| Compound | Symmetry | measured | Theory | Result |
|---|---|---|---|---|
| HfTiS4 | P2/m | - | PBE+D3(BJ) | unit-cell parameter a 5.636 Å; lattice constant b 3.492 Å; lattice constant c 6.037 Å; volumetric mass density 4.955 g/cm^3; mean NN distance 2.449 Å; cell angle beta (conventional cell) 90.04 deg |
| Fe2AlB2 | Cmmm | a = 2.926, b = 11.032, c = 2.868 Å (powder XRD, on the paper's own axes) | GGA-PBEsol | unit-cell parameter a 2.894 Å; lattice constant b 11.00 Å; lattice constant c 2.795 Å |
| InGa2Al2As5 (indium gallium aluminum arsenide) | R3m, #160 | - | GGA-PBEsol | unit-cell parameter a 4.067 Å; lattice constant c 49.93 Å; volumetric mass density 4.756 g/cm^3; mean NN distance 2.468 Å; minimum interatomic distance 2.443 Å |
| wurtzite AlP | - | AlP (cubic, F-43m): density 2.4 g/cm³ (300 K) | GGA-PBEsol | unit-cell parameter a 3.861 Å; lattice constant c 6.338 Å; volumetric mass density 2.352 g/cm^3; mean NN distance 2.366 Å; minimum interatomic distance 2.366 Å |